Benchmark for LiMoN2 (R3m)

Lattice constant a. Calculations give 2.902 Å with GGA-PBE. Measurements give 2.867 Å (powder, neutron diffraction).

Lattice constant c. Calculations give 16.01 Å with GGA-PBE. In the lab it is 15.801 Å (powder, neutron diffraction).